crystal & space group & case & measured & method & result \\
\hline
wurtzite gallium arsenide & - & biaxially strained by -2.4% in the (0001) plane & - & PBE+D3(BJ) & strain energy 14.31 meV per atom; half-trace of the in-plane stress tensor (compression negative) -4.285 GPa \\
Ga2Al2GeO8 & C2/m & -1.2% uniaxial strain along [001] & - & PBE & longest O–neighbour distance in the first coordination sphere 1.960 Å; average Poisson strain 0.348 % \\
Sc2O3 & P-3m1 & - & Sc2O3 (Ia-3): shear modulus = 90.52 GPa (sonic resonance), Young's modulus = 229 GPa (powder, sonic resonance) & MACE-MPA-0 (machine-learned potential) & VRH shear modulus G 42.97 GPa; Young's modulus (Voigt–Reuss–Hill average) 118.8 GPa; elastic stiffness c11 298.6 GPa; elastic stiffness c12 149.6 GPa; elastic stiffness c13 117.9 GPa; elastic stiffness c33 197.1 GPa \\
parascandolaite (potassium magnesium fluoride) & - & biaxially strained by +2% in the (001) plane & - & PET-OMAD-S (machine-learned potential) & strain energy 4.591 meV per atom; half-trace of the in-plane stress tensor (compression negative) 2.773 GPa \\